With hybrid DFT (HSE06), we obtain for NaLaIn2Cl6 in R3, rhombohedral a calculated band gap Eg of 4.62 eV.
With r²SCAN+SOC, we obtain for Zr3Sc3Ru2Pd4 in I4/mmm, tetragonal (-0.8% biaxial strain parallel to (110)) a volume per atom of 17.6 Å³/atom.
Calculations on Ga4N3As in Cm, monoclinic with r²SCAN+SOC yield a density of states within about 0.4 eV of the Fermi energy of 0.053 states/eV per atom.
Calculations on K2Ba2AsP in P-4m2, tetragonal with PET-OMat-S (machine-learned potential) yield a polycrystalline shear modulus in the Voigt-Reuss-Hill approximation of 9.58 GPa, a Hill Young's modulus EH of 25.27 GPa, a C11 of 36.31 GPa, a C12 of 21.12 GPa, a C13 of 12.90 GPa and a C33 of 43.58 GPa.
With hybrid DFT (HSE06), we obtain for InGa4Sb3P2 in Imm2, orthorhombic a mh* (harmonic average over directions) of 0.115 m_e and an alloy formation enthalpy from the Imm2 parent compounds InGa4Sb5 and InGa4P5 of 51.08 meV per atom.
In the lab, HfSiO4 (I41/amd) at ambient pressure shows a thermal conductivity of 11 W/(m K) (polycrystal, 295 K). With DFT-PBEsol, we obtain for HfSiO4 in I41/amd (at 5 GPa) a lowest optical phonon frequency at Γ (imaginary shown as negative) of 117.9 1/cm, an average lattice thermal conductivity at 300 K of 22.19 W m⁻¹ K⁻¹, a 300 K lattice thermal conductivity (LTC) transverse to the c axis of 22.18 W m⁻¹ K⁻¹, a lattice thermal conductivity κL along c at 300 K of 22.20 W m⁻¹ K⁻¹ and an average lattice thermal conductivity of the isotopically pure crystal at 300 K of 22.33 W m⁻¹ K⁻¹.
Calculations on In4Sn in C2/m, monoclinic (biaxially strained by +1.5% in the (001) plane, cell otherwise fixed) with hybrid DFT (HSE06) yield a density of states within about 0.2 eV of the Fermi energy of 0.427 states/eV per atom, an E_strain of 3.607 meV per atom and a mean in-plane stress σ∥ (positive = tensile) of 1.399 GPa.
Calculations on Be3Zn5S5Se3 in P3m1, trigonal with DFT (r2SCAN) yield a calculated Eg (direct) of 2.271 eV.
With DFT-PBEsol, we obtain for In4GaAs3Sb2 in R3m, rhombohedral (external pressure of 3 GPa) a volume per atom of 28.1 Å³/atom.
Calculations on LiAg5Sb2O8 in P-4 with AM05 yield a volume per atom of 14.7 Å³/atom.
Calculations on sodium bismuth sulfide (NaBiS2) in Pm, monoclinic with PET-OMat-S (machine-learned potential) yield a ΔEf of -0.68 eV/atom.
With r²SCAN+rVV10, we obtain for InSnCrF6 in P3 (remark: doubtful) a C33 of 19.67 GPa, a C44 of 16.28 GPa, a largest on-site spin moment of 2.530 μB and a VRH Poisson's ratio of 0.268.